compound; symmetry; theory; result; experiment
B19 MoPt; -; PBE; "lattice constant a 4.502 Å; lattice constant b 2.749 Å; lattice constant c 4.968 Å; density 15.72 g/cm³; mean distance to the nearest neighbour 2.749 Å; shortest distance between two atoms 2.749 Å"; "a = 4.475, b = 2.729, c = 4.914 Å (on the paper's own axes); MoPt (phase not stated): density = 15.7 g/cm³ (approximate)"
CdSc2O4; R3m; PBEsol; "lattice constant a 6.316 Å; lattice constant c 16.15 Å; density 4.755 g/cm³; mean distance to the nearest neighbour 2.059 Å; mean distance from Cd to its 4 nearest neighbours 2.273 Å"; -